Benchmark for KSc(SeO3)2 (Pnma)

Band gap
- calculated, DFT-HSE06: 5.37 eV
- calculated, DFT-r2SCAN: 4.30 eV
- lab: 5.4 eV (optical gap, 298 K, UV-vis diffuse reflectance)